Calculated properties

formula  space group  system  functional  remark  result  lab value
HfNiLa2O6  R-3, rhombohedral  -  HSEsol  not the ground state  computed E_gap 4.9 eV  -
IrTi  Pmma, orthorhombic  -  vdW-DF3-opt2  doubtful: it includes the strain energy of another functional's geometry  heat of formation -0.9 eV atom⁻¹  -
C8H6CrO4  P-1, triclinic  -  DD-RSH-CAM  -  computed direct gap Eg,dir 6.043 eV  -
hexagonal La2O3  P-3m1  +3.6% shear strain between [0001] and [1-100]  HSE06  -  computed E_gap 5.3 eV  unstrained La2O3 (P-3m1): band gap 6.0 eV
C16Co2F24S8  P-1, triclinic  -  rVV10  -  volume 14 Å^3/atom  -
Ir2As3N  P21, monoclinic  -  SevenNet-l3i5 (machine-learned potential)  doubtful: it relaxed to a cell whose proportions differ from the given one's by over 8%  lowest zone-center optical phonon frequency (negative if imaginary) 58.52 1/cm  -
paraelectric Al2BaO4  -  [0001] axis strained by +2.4%, remaining dimensions unchanged  B3PW91  -  computed direct gap Eg,dir 6.073 eV  Al2BaO4 (P63): optical gap 6.5 eV (roughly, at 10 K, by ultraviolet excitation spectroscopy, on a powder)
AlNi5Re  P4/mmm, tetragonal  using the MnNi5Al cell parameters  r²SCAN  -  density of electronic states g(E) within roughly 0.4 eV on either side of the Fermi level 0.877 states/eV per atom; arithmetic mean of the Voigt and Reuss shear moduli 60.68 GPa; E_VRH 164.8 GPa; ν_VRH 0.358; speed of sound (longitudinal, polycrystalline) 5.249 km s⁻¹; transverse acoustic velocity vT in polycrystalline form 2.467 km s⁻¹  -
Cd3Pb2SeTe4  Cm, monoclinic  -  v2-sregTM  -  harmonic mean of the directional hole effective masses 1.045 m0  -
Mo3TiSe2Te6  P3m1, trigonal  -  HSE06  doubtful: it includes the strain energy of another functional's geometry  heat of formation -0.5 eV atom⁻¹  -
CuTa2O6  Cmmm  -  r²SCAN  -  computed E_gap 0.3 eV  CuTa2O6 (phase not stated): band gap 2.4 eV (approximate)
CrMnNb4B4  P4/m, tetragonal  -  r²SCAN  -  volume 11 Å^3/atom  -
RuAsTe  P21, monoclinic  -  GLLB-SC  -  computed E_gap 1.3 eV  -
C6H8O4  P1  at 4 GPa  r2SCAN+D3(BJ)  doubtful  electron band mass 2.36 m0  -
GeSnSTe  R3m  -  r²SCAN  -  mass density 5.434 g/cm³; average nearest-neighbour interatomic distance 2.772 Å; cell length a 4.136 Å; c lattice constant 43.45 Å; mean bond length between the Ge site and its 6 nearest neighbours 2.998 Å  -
InSb4Se7  P-3m1, trigonal  -  r2SCAN+rVV10  -  volume 27 Å^3/atom  -
MgZrNi4  F-43m  -  BEEF-vdW  -  incompressibility 145 GPa  -
Hf3PtTe8  P-3m1  -  rev-vdW-DF2  -  heat of formation -0.7 eV atom⁻¹  -
Mo2NbC2  R-3m, rhombohedral  -  HSE06  -  density of electronic states g(E) within roughly 0.2 eV on either side of the Fermi level 0.391 states/eV per atom  -
ordered Cs2SeTe0.5S1.5  Cc, monoclinic  P1 configuration, 38% heteroatomic pairs  HSE06  -  volume 39 Å^3/atom  -
BiIn4Au5  P3m1, trigonal  -  r²SCAN  -  volume 23 Å^3/atom  -
Au8Fe3  C2/m, monoclinic  using the Fe3Pd8 cell parameters  AM05  -  density of electronic states g(E) within roughly 0.4 eV on either side of the Fermi level 0.825 states/eV per atom; spin polarization near the Fermi level -67.46 %; largest single-site spin moment (m_max) 2.907 μ_B  -
Sn3TaS5Te3  P3m1, trigonal  -  rev-vdW-DF2  -  heat of formation -0.3 eV atom⁻¹  -
TiFe2Ga  Fm-3m  -  r2SCAN+SOC  doubtful  magnetic moment per atom 0.9 μB/atom  -